DFT results

Within r²SCAN, Pt2MnAl (P4/mmm) is found to have a net magnetization of 0.00 Bohr magnetons per atom. Within HSE, RbK3Se2 (P42/mcm) is found to have a formation energy of -1.19 eV per atom. Within HSE, CoTiAs₂O₆ (I4̄2d, #122) is found to have a net magnetization of 0.00 Bohr magnetons per atom. When Sr2Pb (Pnma) is measured, the volume is 38.47 Å³/atom (diffraction). Sr2Pb (Pnma) was studied in r2SCAN+rVV10, where its V/N equals 38.3 A^3/atom. Within r2SCAN+U+rVV10, the potassium sodium manganese oxide KNaMn₂O₄ (P2₁/m, #11) is found to have a V/N of 12.0 A^3/atom. Within r²SCAN, TlP6Cl (P1) is found to have a formation energy of -0.25 eV per atom. Within rev-vdW-DF2, TiTeI (P3̄m1, #164) is found to have a V/N of 28.9 A^3/atom. AsTeO₄F (P4/n, #85) was studied in HSE, where its theoretical E_g equals 4.92 eV. Within PBE0, Cs2PbZnF6 (P-3m1) is found to have a theoretical E_g of 6.42 eV. Within r²SCAN, the sodium lithium cobalt oxide Na₂Li₄CoO₄ (P4₂/nmc, #137) (remark: the magnetic order is undecided) is found to have a maximum magnetic moment on an individual atom of 2.41 μ_B and a saturation magnetic polarisation J_s of 0.30 T. calcium imide (Pnma, #62) was studied in GGA-PBE, where its formation energy equals -0.77 eV per atom. the copper iron chloride CuFeCl₄ (C222₁, #20) was studied in r2SCAN+U+rVV10, where its ρ equals 3.41 g/cm³. In the lab, Mn2V2O7 (phase not stated) shows a smallest direct gap of 1.75 eV (film, UV-visible absorption). Within r2SCAN+U+rVV10, thortveitite-type manganese pyrovanadate is found to have a theoretical smallest direct band-gap energy E_g,dir of 1.14 eV. Within r2SCAN+U, the lithium iron molybdenum oxide Li₂Fe₃MoO₆ (Cm, #8) is found to have a V/N of 9.7 A^3/atom. Within r²SCAN, NbZnGa₂ intermetallic (I4/mmm, #139) is found to have a V/N of 15.6 A^3/atom. Measurements on LiBO2 (P21/c) find a volume of 9.26 Å³/atom (diffraction). monoclinic lithium metaborate was studied in r²SCAN, where its V/N equals 9.3 A^3/atom. Within r²SCAN, BaPt₂Bi intermetallic (P6₃/mmc, #194) is found to have a V/N of 27.4 A^3/atom. the sodium manganese iron hydride Na₂MnFeH₆ (R3m, #160) was studied in GGA-PBE, where its V/N equals 9.9 A^3/atom. Within r²SCAN, TiNi₃ intermetallic (P6₃/mmc, #194) is found to have an elastic shear modulus of 94 GPa and a modulus of elasticity of 246 GPa. Pa₃Ni₂ intermetallic (R3̄, #148) was studied in r²SCAN, where its elastic shear modulus equals 25 GPa and its modulus of elasticity equals 69 GPa. Within r²SCAN, the calcium gold zinc silicide CaAu₂ZnSi (P4/nmm, #129) is found to have a bulk modulus of 91 GPa. Ge₂H₇Cl₃ (P1, #1) was studied in rev-vdW-DF2, where its V/N equals 18.3 A^3/atom. the rubidium antimonide RbSb (P2₁2₁2₁, #19) was studied in HSEsol, where its net magnetization equals 0.00 Bohr magnetons per atom. CrOF (P4₂/m, #84) was studied in HSE, where its spin-alignment-induced bandgap narrowing in HSE06 equals 0.08 eV and its HSE06 band gap in the ferromagnetic state equals 3.33 eV. ZrAg2Zn (Fm-3m) was studied in GGA-PBE, where its net magnetization equals 0.00 Bohr magnetons per atom. Within r2SCAN+U, the sodium nickel ruthenium oxide NaNiRuO₄ (Pm, #6) is found to have a V/N of 11.9 A^3/atom. Na₂(OH)I (C2/m, #12) was studied in GGA-PBE, where its bulk modulus equals 8 GPa. the lanthanum iron scandium oxide La₂FeScO₆ (R3̄, #148) was studied in r2SCAN+U, where its theoretical smallest direct band-gap energy E_g,dir equals 2.91 eV. Mn2FeCl6 (P-31m) was studied in r2SCAN+U (remark: the magnetic order is undecided), where its maximum magnetic moment on an individual atom equals 4.50 μ_B, its saturation magnetic polarisation J_s equals 0.76 T and its min(E_non-FM) − E_FM equals 0.0 meV per magnetic atom. Within r2SCAN+U, the iron chromium oxide Fe₃Cr₃O₈ (C2/m, #12) is found to have a maximum magnetic moment on an individual atom of 3.99 μ_B, a saturation magnetic polarisation J_s of 0.00 T and a min(E_non-FM) − E_FM of -58 meV per magnetic atom. the cesium gallium antimonide Cs₆GaSb₃ (P2₁/m, #11) was studied in r2SCAN+rVV10, where its net magnetization equals 0.00 Bohr magnetons per atom. Within HSE, lutetium tantalate (P2₁, #4) is found to have a formation energy of -3.29 eV per atom.